Mo₂SSe₂Te (P3m1), at p = 2 GPa by PBE+D3(BJ) -> unit-cell edge length a 3.274 Å, unit cell dimension c 12.56 Å, crystallographic density Dx 7.259 g cm⁻³, ⟨dNN⟩ 2.513 Å, shortest center-to-vertex distance in the Te coordination polyhedron 2.690 Å, maximum distance from Te to its first-shell neighbors 2.690 Å
K₂SrH₂Cl₂ (P4/mmm), at p = 4 GPa by PBE+D3(BJ) -> unit-cell edge length a 4.353 Å, unit cell dimension c 8.742 Å, crystallographic density Dx 2.393 g cm⁻³, ⟨dNN⟩ 2.620 Å, mean distance d_avg of the 10 nearest atoms from the Cl site 3.258 Å
barium monosilicide (Cmcm), at p = 0.5 GPa by PBE -> unit-cell edge length a 5.034 Å, lattice constant b 12.06 Å, unit cell dimension c 4.134 Å, crystallographic density Dx 4.376 g cm⁻³, ⟨dNN⟩ 2.951 Å, shortest center-to-vertex distance in the Ba coordination polyhedron 3.404 Å [experimental value: BaSi (Cmcm): a = 5.028, b = 11.929, c = 4.131 Å (diffraction, on the paper's own axes); BaSi (Cmcm) at ambient pressure: density 4.433 g/cm³ (X-ray)]
SrPbTi₂O₆ (I4mm), uniaxially strained by -0.75% along [001] by PBEsol -> unit-cell edge length a 5.513 Å, unit cell dimension c 7.925 Å, crystallographic density Dx 6.709 g cm⁻³, ⟨dNN⟩ 2.037 Å, shortest center-to-vertex distance in the Ti coordination polyhedron 1.827 Å, average lateral strain 0.166 %
Hf₂VTaSi₄ (Pmmm) by PBE -> unit-cell edge length a 3.678 Å, lattice constant b 4.602 Å, unit cell dimension c 7.563 Å, crystallographic density Dx 9.096 g cm⁻³, ⟨dNN⟩ 2.602 Å
TaTiO₄ (Cmmm) by PBE -> unit-cell edge length a 6.678 Å, lattice constant b 6.814 Å, unit cell dimension c 3.022 Å, crystallographic density Dx 7.071 g cm⁻³, ⟨dNN⟩ 2.018 Å, shortest center-to-vertex distance in the Ta coordination polyhedron 2.011 Å
KCdMn₂F₇ (Imma) by PBE+U -> unit-cell edge length a 7.551 Å, lattice constant b 7.862 Å, unit cell dimension c 11.15 Å
AgCu₃Co₂Sn₂ (R3m) by PBEsol -> unit-cell edge length a 4.243 Å, unit cell dimension c 21.59 Å, crystallographic density Dx 9.676 g cm⁻³, ⟨dNN⟩ 2.555 Å
AlIn₂GaAs₄ (P4̄2m), uniaxially strained by +1.6% along [001] by r²SCAN -> unit-cell edge length a 5.844 Å, unit cell dimension c 6.006 Å, crystallographic density Dx 5.068 g cm⁻³, ⟨dNN⟩ 2.518 Å, shortest center-to-vertex distance in the Al coordination polyhedron 2.481 Å, maximum distance from Al to its first-shell neighbors 2.481 Å
Sn2GeSe3 (P-3m1) by PBEsol -> unit-cell edge length a 4.111 Å, unit cell dimension c 10.11 Å, crystallographic density Dx 6.138 g cm⁻³, ⟨dNN⟩ 2.889 Å, shortest center-to-vertex distance in the Ge coordination polyhedron 2.820 Å, maximum distance from Ge to its first-shell neighbors 2.820 Å
KMgVF₆ (Imma) by PBE+U -> unit-cell edge length a 7.252 Å, lattice constant b 7.510 Å, unit cell dimension c 10.45 Å
Mg₆ZnO₇ (R3̄m), (0001) plane strained biaxially by -1.2% by PBE -> unit-cell edge length a 2.977 Å, unit cell dimension c 51.88 Å, crystallographic density Dx 4.043 g cm⁻³, ⟨dNN⟩ 2.111 Å, shortest center-to-vertex distance in the Mg coordination polyhedron 2.097 Å, maximum distance from Mg to its first-shell neighbors 2.114 Å
In₂GeSiO₇ (Cm), uniaxially strained by +1% along [010] by PBEsol -> unit-cell edge length a 6.580 Å, lattice constant b 8.858 Å, unit cell dimension c 4.833 Å, crystallographic density Dx 5.335 g cm⁻³, ⟨dNN⟩ 1.765 Å, shortest center-to-vertex distance in the Si coordination polyhedron 1.612 Å
ordered Mg₀.₄Zn₀.₆O (R3m), (0001) plane strained biaxially by +0.8% by PBEsol -> unit-cell edge length a 3.252 Å, unit cell dimension c 39.13 Å, crystallographic density Dx 4.513 g cm⁻³, ⟨dNN⟩ 1.976 Å, shortest center-to-vertex distance in the O coordination polyhedron 1.972 Å, maximum distance from O to its first-shell neighbors 1.986 Å
greenockite (cadmium monosulfide), (0001) plane strained biaxially by +1.6% by PBE -> unit-cell edge length a 4.267 Å, unit cell dimension c 6.741 Å, crystallographic density Dx 4.514 g cm⁻³, ⟨dNN⟩ 2.582 Å, shortest center-to-vertex distance in the Cd coordination polyhedron 2.582 Å, maximum distance from Cd to its first-shell neighbors 2.587 Å [experimental value: unstrained CdS (P63mc): a = 4.135 Å (300 K); unstrained CdS (greenockite, P63mc): density 4.824 g/cm³ (calculated from cell, X-ray cell)]
Na₂Mn₂Ga₂O₇ (P3̄m1) by PBE+U -> unit-cell edge length a 5.891 Å, unit cell dimension c 8.284 Å